DFT results

We ran r2SCAN meta-GGA on rhombohedral KBaTiNbO₆ [R3m] and found that its average volume per atom is 13.0 Å³/atom.
We ran r²SCAN+rVV10 on cubic Cs₂SbCl₆ [Fm3̄m] (spin polarization neglected) and found that its average volume per atom is 30.3 Å³/atom.
When Ti3Tl [Pm-3m] is calculated with r2SCAN meta-GGA, the average volume per atom is 18.8 Å³/atom.
We ran r2SCAN meta-GGA on orthorhombic ZnIrF₇ [Imma] and found that its average volume per atom is 15.1 Å³/atom.
We ran r2SCAN meta-GGA on tetragonal Pt₈Pb [I4/mmm] and found that its average volume per atom is 16.1 Å³/atom.
We ran r²SCAN+rVV10 on triclinic NaFe₄S₄ [P1] and found that its average volume per atom is 19.6 Å³/atom.
We ran r²SCAN+rVV10 on rhombohedral BaGa₂As₂O₇ [R32] and found that its average volume per atom is 17.0 Å³/atom.
When tetragonal AlPO₄ [I4̄] is calculated with r2SCAN meta-GGA, the average volume per atom is 15.4 Å³/atom. In the lab, it shows a volume of 12.94 Å³/atom (diffraction).
When trigonal CaAgI₃ [P3̄m1] is calculated with r²SCAN+rVV10, the average volume per atom is 36.9 Å³/atom.
When GdCo3Al2 [P6/mmm] is calculated with r2SCAN meta-GGA, the average volume per atom is 14.8 Å³/atom.
We ran r2SCAN meta-GGA on Li4AgCl5 [C2/m] and found that its average volume per atom is 17.9 Å³/atom.
When tetragonal Ta₄OsSi [P4/mcc] (spin polarization neglected) is calculated with DFT (PBE), the average volume per atom is 17.1 Å³/atom.
When cubic U₄Ru₇Si₆ [Im3̄m] is calculated with DFT (PBE), the average volume per atom is 16.1 Å³/atom.
When tetragonal Cs₂KCl [I4̄2d] is calculated with DFT (PBE), the average volume per atom is 85.4 Å³/atom.
When Sb [C2/c] is calculated with DFT (PBE), the average volume per atom is 30.7 Å³/atom. Experiment gives Sb (R-3m) a volume of 29.96 Å³/atom (4 K, diffraction).
We ran r2SCAN meta-GGA on Tc3Ge [P63/mmc] and found that its average volume per atom is 14.2 Å³/atom.
When hexagonal Pd₃Bi₂ [P6̄m2] is calculated with r2SCAN meta-GGA, the average volume per atom is 20.9 Å³/atom.
When monoclinic RhSbO₄ [P2/c] is calculated with r2SCAN meta-GGA, the average volume per atom is 11.0 Å³/atom.
We ran r2SCAN meta-GGA on G-phase Nb₆Co₁₆Ge₇ and found that its average volume per atom is 12.7 Å³/atom.
We ran r²SCAN+U on rhombohedral FrMnF₃ [R3̄m] and found that its average volume per atom is 18.6 Å³/atom.
We ran HSEsol on rhombohedral NaYSe₂ [R3̄m] and found that its average volume per atom is 24.9 Å³/atom.
When orthorhombic Ba₆Cr₅SiO₁₆ [Pmn2₁] is calculated with r²SCAN+U, the average volume per atom is 14.1 Å³/atom.
We ran DFT (PBE) on orthorhombic Li₃MnO₄ [Pmn2₁] and found that its average volume per atom is 10.7 Å³/atom.
We ran r²SCAN+U+rVV10 on Ni(OH)3 [P1] and found that its average volume per atom is 6.7 Å³/atom.